* Ni$_2$PtCo$_3$Fe$_2$ (No. 47), point defect Mn$_\text{Fe}$ (next to 4 Co, 4 Ni and 4 Pt), 25% Mn-doped: DFT-PBEsol density of states within about 0.4 eV of the Fermi energy 0.995 states/eV per atom, degree of spin polarisation around E$_F$ -27.98 %, M$_{tot}$ per cell 23.78 Bohr magnetons, maximum atom-resolved spin moment 3.034 Bohr magnetons
* MoPt2-type Pt$_2$V (010) (No. 71), 9.6 Å slab: DFT-PBE nearest-neighbor distance averaged over all atoms 2.655 Å, vertical distance between the film's topmost and bottommost nuclei 7.667 Å, min. internuclear distance 2.605 Å
* silicon dicarbide (11$\bar{2}$0) (No. 164), 8.7 Å slab: RPBE (remark: doubtful: it includes the strain energy of another functional's geometry) surface formation energy 1.46 J/m²
* Hg$_2$Cd$_3$S$_3$Se$_2$ (11$\bar{2}$0) (No. 160), 4.3 Å slab: PBE+D3(BJ) (remark: doubtful: it includes the strain energy of another functional's geometry) surface formation energy 0.38 J/m²
* HgCdSSe (No. 160), neutral point defect S$_\text{Se}$, pure-element reservoirs, 28-atom supercell: revPBE+D3(BJ) (remark: doubtful: it includes the strain energy of another functional's geometry) E$_{form}$ -0.32 eV
* BiAgO$_2$ (110) (No. 26), 7.0 Å slab: DFT-PBE electron affinity (EA) 2.73 eV
* Ti2Pt2GeSi (R3m): PET-MAD-S 1.6 (machine-learned potential) formation energy from the elements -1.01 eV/atom
* corundum-type dititanium trioxide (0001), 9.3 Å slab: MACE-MPA-0 (machine-learned potential) surface formation energy 1.19 J/m²
* hexagonal CsMgCl3 (P63/mmc), neutral Cl vacancy, 30-atom cell: HSE03 calculated largest E$_g$ near the Fermi energy 4.072 eV, calculated gap between the highest occupied and lowest unoccupied levels 1.213 eV, M$_{tot}$ per cell 1 Bohr magnetons, maximum atom-resolved spin moment 0.047 Bohr magnetons; vs experiment: undoped CsMgCl3 (P63/mmc): band gap 8.5 eV
* PbCdTe2 (R-3m), (10-10) surface, 7.8 Å film: DFT-PBEsol (remark: doubtful: it includes the strain energy of another functional's geometry) surface formation energy 0.35 J/m²
* NbTaAsP (010) (No. 44), 5.1 Å slab: DFT-r2SCAN surface formation energy 2.70 J/m²
* MnAs$_2$O$_6$ (No. 162), neutral point defect V$_\text{As}$, 27-site supercell: DFT-PBE M$_{tot}$ per cell 10 Bohr magnetons, maximum atom-resolved spin moment 2.567 Bohr magnetons
* Ga$_2$YN$_3$ (No. 156), point defect Mn$_\text{Ga}$ (site 2 of 2), 1 out of 8: r2SCAN+rVV10 calculated largest E$_g$ near the Fermi energy 0.318 eV, calculated gap between the highest occupied and lowest unoccupied levels 0.000 eV
* moly disulfide, neutral point defect V$_\text{S}$ in a sheet, Mo-rich environment, 36 atoms per supercell: DFT-PBE E$_{form}$ 1.33 eV
* MoNbN$_2$ (No. 164), point defect W$_\text{Mo}$, 1 out of 8: SevenNet-l3i5 (machine-learned potential) substitution energy E$_{sub}$ -1.27 eV
* fcc nickel (110), 7.3 Å slab: DFT-PBEsol density of states within about 0.2 eV of the Fermi energy 1.777 states/eV per atom, degree of spin polarisation around E$_F$ -82.68 %, maximum atom-resolved spin moment 0.748 Bohr magnetons
* PtTiSiGe (No. 31): DFT-r2SCAN density of states within about 0.2 eV of the Fermi energy 0.367 states/eV per atom
* TaSiC$_2$ (No. 186), neutral point defect Si$_\text{Ta}$, 32-site supercell: DFT-PBEsol density of states within about 0.4 eV of the Fermi energy 0.325 states/eV per atom
* β-trisilicon tetranitride (0001), 7.3 Å slab: DFT (LDA) (remark: doubtful: it includes the strain energy of another functional's geometry) surface formation energy 3.07 J/m²; vs experiment: Si3N4 (phase not stated): mean surface energy 1.8 J/m² (clean powder)
* MoVS3Se (P3m1), Nb substituting for V, 1 in 4: SevenNet-l3i5 (machine-learned potential) (remark: doubtful: it includes the strain energy of another functional's geometry) substitution energy E$_{sub}$ -0.15 eV
* Na2BrCl (P4/mmm): DFT-PBEsol ε(0) 6.9
* ZnNiNb$_3$ (No. 107): PET-OMat-S (machine-learned potential) (remark: without LO-TO splitting) top zone-centre optical mode 237 cm^-1
* SnBi, (001) film, about 10 Å thick, with Ga for the outermost Sn: PBE+D3(BJ) density of states within about 0.2 eV of the Fermi energy 0.484 states/eV per atom
* Bi$_2$Mg$_2$Ca (11$\bar{2}$0) (No. 164), 9.5 Å slab: DFT-r2SCAN calculated direct band gap 1.046 eV